When NaSi (P3m1) is calculated with vdW-DF, the volume is 26.9 Å³/atom. In the lab, NaSi (C2/c) shows a volume of 24.23 Å³/atom (293 K, diffraction).
We ran GGA-PBEsol on Sc<sub>2</sub>ZrPd<sub>2</sub>Pt (Immm) and found that its volume is 18.3 Å³/atom.
When CdHg<sub>2</sub>Zn<sub>3</sub>Se<sub>6</sub> (Pmm2) is calculated with r2SCAN meta-GGA, the volume is 25.8 Å³/atom.
We ran r2SCAN+SOC on Sr<sub>2</sub>IrPtCN (F222) and found that its volume is 19.2 Å³/atom.
When MgZr<sub>3</sub> (I4/mmm) is calculated with HSE06 hybrid DFT, the volume is 22.5 Å³/atom.
When Ba<sub>2</sub>Ga<sub>3</sub>Si (P6/mmm) is calculated with r2SCAN meta-GGA, the volume is 27.8 Å³/atom.
We ran rVV10 on tetragonal FeSi<sub>2</sub> (uniaxial [001] strain of +1%) and found that its volume is 12.8 Å³/atom. When unstrained FeSi2 (P4/mmm) is measured, the volume is 12.47 Å³/atom (diffraction).
When HfTiZrNi<sub>4</sub>Sb<sub>4</sub> (I-4) is calculated with r2SCAN+rVV10, the volume is 19.2 Å³/atom.
When FeAu<sub>2</sub>Cu (P4/mmm) is calculated with HSE06 hybrid DFT, the volume is 15.3 Å³/atom.
We ran SCAN+rVV10 on SrMgCdH<sub>6</sub> (P312) and found that its volume is 13.3 Å³/atom.
When GaAl3N4 (C2/m) (-1% biaxial strain in the (001) plane) is calculated with GGA-PBEsol, the volume is 8.5 Å³/atom.
We ran GGA-PBEsol on RbLiGeF<sub>6</sub> (P312) and found that its volume is 15.6 Å³/atom.
We ran r2SCAN meta-GGA on NaLiCdO2 (C2/m) (+0.75% biaxial strain in the (001) plane) and found that its volume is 13.0 Å³/atom.
We ran r2SCAN meta-GGA on Mg3ZnO4 (Pm-3m) and found that its volume is 9.4 Å³/atom.
We ran GGA-PBEsol on IrRh<sub>7</sub> (Fm-3m) and found that its volume is 13.6 Å³/atom.
When Ag<sub>2</sub>LiRhH<sub>6</sub> (P-3m1) is calculated with r2SCAN+D3(BJ)-ATM, the volume is 11.8 Å³/atom.
We ran HSEsol on HfRuRhGa (F-43m) and found that its volume is 14.7 Å³/atom.
We ran r2SCAN meta-GGA on PdPtTe10 (P-1) and found that its volume is 29.5 Å³/atom.
When Mo<sub>5</sub>WCo<sub>2</sub> (P-4m2) is calculated with SevenNet-0 (machine-learned potential), the volume is 14.8 Å³/atom.
We ran GGA-PBEsol on Ga<sub>8</sub>As<sub>5</sub>Sb<sub>3</sub> (R3m) and found that its volume is 24.9 Å³/atom.
We ran SCC-DFTB (tight binding) on 2H-Ag and found that its volume is 19.3 Å³/atom. As measured, it has a volume of 17.81 Å³/atom (diffraction).
We ran r2SCAN meta-GGA on Ba<sub>2</sub>Sr<sub>2</sub>Ag<sub>4</sub>Sb<sub>3</sub>As (Cm) and found that its volume is 29.2 Å³/atom.
We ran HISS on Ba6Sn2PbGe3 (C2) and found that its volume is 36.6 Å³/atom.
When KMg2Cd2P3 (R-3m) is calculated with PBEsol+D3(BJ), the volume is 22.1 Å³/atom.
We ran PET-OMat-S (machine-learned potential) on cubic CdS (F-43m) ((110) biaxial strain, ε = -0.5%) and found that its volume is 26.0 Å³/atom. Experimentally, unstrained CdS (F-43m) has a volume of 24.81 Å³/atom (diffraction).
When GaPOSe<sub>2</sub>S (P1) is calculated with MACE-MPA-0 (machine-learned potential), the volume is 24.4 Å³/atom.
We ran r2SCAN meta-GGA on LaLuNb2S8 (I-4) and found that its volume is 23.6 Å³/atom.
When CrAu<sub>4</sub> (I4/m) is calculated with HISS (remark: not the ground state), the volume is 17.4 Å³/atom.
When LiZnCl3 (Cmc21) is calculated with PET-MAD-S 1.6+D3(BJ) (machine-learned potential), the volume is 21.3 Å³/atom.
We ran r2SCAN meta-GGA on LaYGaAl (F-43m) and found that its volume is 25.1 Å³/atom.
When Li2MgCl2Br2 (Cmmm) is calculated with PBEsol+D3(BJ), the volume is 19.9 Å³/atom.
We ran rVV10 on CoZnI<sub>3</sub>Br (P1) and found that its volume is 35.1 Å³/atom.